DFT results

* cubic Rb₂WO₄ (space group Fd3̄m): DFT (PBE) E_f -2.15 eV per atom
* monoclinic PdS₂Cl₆ (space group C2/m): hybrid DFT (HSE06) calculated minimum direct energy gap 2.41 eV
* monoclinic Rb₂LiAs₇ (space group Cm): HSEsol total magnetic moment per atom 0.00 μB per atom
* rhombohedral Mo₂MnCo₂Ga (space group R3̄m): DFT (r2SCAN) volume per atom 13.1 Å³/atom
* monoclinic UO₂Cl (space group P2₁/m): r2SCAN+rVV10 volume per atom 16.4 Å³/atom
* triclinic La₂CoCrO₆ (space group P1̄): r2SCAN+U total magnetic moment per atom 0.70 μB per atom
* monoclinic LaPt₂Sn₂ (space group P2₁/m), temperature: 1200: PET-MAD, by heating in classical dynamics temperature of the first symmetry change of the time-averaged structure in molecular dynamics with a universal interatomic potential 788 K
* monoclinic TiVO₄ (space group P2₁): r2SCAN+U volume per atom 9.5 Å³/atom
* cubic Zr₃In (space group Pm3̄m): DFT (PBE) volume per atom 22.4 Å³/atom [measured: volume = 22.18 Å³/atom (diffraction)]
* RbBe2CN3 (space group Amm2): r2SCAN+rVV10 volumetric mass density 2.63 g/cm3, ΔE vs. competing phases 18 meV per atom, crystal binding energy relative to isolated atoms 5.22 eV per atom
* RbFeMo2O8 (space group P-3): r2SCAN+U volume per atom 17.2 Å³/atom
* tetragonal BaCrS₂ (space group P4/nmm): r2SCAN+rVV10 volumetric mass density 4.39 g/cm3, ΔE vs. competing phases 5 meV per atom, crystal binding energy relative to isolated atoms 4.70 eV per atom, electronic density of states at the Fermi level N(E_F) 0.08 per eV per atom